Computed values

Calculations on Pt$_{2}$Zr$_{2}$Se$_{5}$Te$_{3}$ (P3m1) (-2.4% isotropic strain within the (0001) plane) with rev-vdW-DF2 yield a D(E) averaged from about 0.4 eV below to about 0.4 eV above E$_{F}$ of 0.330 states/eV per atom, an E(ε) − E(0) of 12.12 meV atom⁻¹ and an average of the two in-plane principal stresses (tension taken as positive) of -3.221 GPa. Calculations on C$_{12}$H$_{12}$S$_{4}$ (P2$_{1}$/c) with rVV10 yield a lowest zone-centre optic mode frequency (negative when imaginary) of 17.52 cm-1. Calculations on Mg3ZnAl2P2N8 (P1) with HSE06 yield a mean atomic volume of 11 Å3/atom. With MACE-MPA-0 (machine-learned potential), we obtain for CaZnGe2O6 (R-3) an elastic tensor component C$_{44}$ of 27.13 GPa, a polycrystalline Poisson's ratio ν (Hill average) of 0.291, a polycrystalline P-wave velocity of 6.214 km s⁻¹, a transverse sound velocity v$_{t}$ of the polycrystalline aggregate of 3.376 km s⁻¹ and a Debye temperature (elastic) of 479.2 K. As measured, VYO3 (Pnma) has a volume of 11.14 Å³/atom (diffraction). With SevenNet-l3i5 (machine-learned potential), we obtain for VYO$_{3}$ (Pm$\bar{3}$m) a mean atomic volume of 12 Å3/atom. With r²SCAN, we obtain for CuSrO$_{6}$I (P$\bar{3}$1c) ((0001) plane strained biaxially by -3%, remaining dimensions unchanged) an E(ε) − E(0) of 24.75 meV atom⁻¹ and an average of the two in-plane principal stresses (tension taken as positive) of -9.882 GPa. With HSE06, we obtain for NiMnBa$_{2}$As$_{2}$N (P1) (ferromagnetic alignment) a magnetic moment per atom of 0.3 Bohr magnetons per atom. Calculations on a sheet of HfS2 with HSE06@PBE yield a calculated band gap of 2.3 eV.